K$_3$Cr$_2$P$_3$S$_{12}$ (space group P2$_1$/c); optB86b-vdW (remark: it relaxed far from the starting structure); lattice constant a 9.672 Å; lattice constant b 11.908 Å; lattice constant c 19.301 Å; cell angle β 113.59 degrees
NiO (space group Fm-3m); revPBE+D3 (remark: D3 may have made this false); static dielectric constant 26 [lab value: static permittivity 11.9 (bulk)]
RbBO$_2$ (space group R$\bar{3}$c); hybrid DFT (HSE06); theoretical band gap 5.6 eV
KI (space group Fm-3m); rVV10; bulk modulus 14 GPa [lab value: bulk modulus 12.3 GPa (single crystal, 298 K, from single-crystal elastic constants)]
Ba$_2$GdInTe$_5$ (space group Cmc2$_1$); optB86b-vdW; volume 36 Å³/atom [lab value: volume 35.32 Å³/atom (153 K, diffraction)]
alpha-MnMoO$_4$; rev-vdW-DF2; spin moment of Mn 3.90 μB
cotunnite-type CaH2 (space group Pnma); revTPSS; volume 12 Å³/atom [lab value: volume 12.23 Å³/atom (293 K, diffraction)]
wurtz-stannite Cu$_2$ZnSiS$_4$, on the r2SCAN structure; DD-r²SCANH with spin-orbit coupling; theoretical band gap 2.9 eV [lab value: band gap 3.25 eV (orthorhombic, wurtzite-derived)]
Na$_2$B$_8$O$_{13}$ (space group P2$_1$/c); SCAN; lattice constant a 8.337 Å; lattice constant b 17.717 Å; lattice constant c 6.474 Å; cell angle β 97.34 degrees
CsGdHgSe$_3$ (space group Cmcm); HSE06+D3; spin moment of Gd 7.01 μB
rock-salt MgS (space group Fm-3m); DFT (PBEsol); volume 17 Å³/atom [lab value: volume 17.61 Å³/atom (diffraction)]
LiSn$_2$As$_2$ (space group R$\bar{3}$m); DFT (r2SCAN); cohesive energy 3.06 eV per atom
L12 CoPt$_3$; optB88-vdW; volume 15 Å³/atom [lab value: volume 14.06 Å³/atom (diffraction)]
AlB2-type TaB$_2$ (space group P6/mmm); DFT (r2SCAN); transverse speed of sound 4.08 km/s; Debye temperature 642 K [lab value: Debye temperature 545 K]
cotunnite-type SnCl$_2$, on the r2SCAN+rVV10 structure; G0W0@HSE06; theoretical least direct gap 5.23 eV [lab value: band gap 3.9 eV (300 K, diffuse reflectance)]
Ca4PrO(BO3)3 (space group Cm); DFT (r2SCAN) (remark: of the electrons alone, at long wavelengths); refractive index 1.75; birefringence 0.0325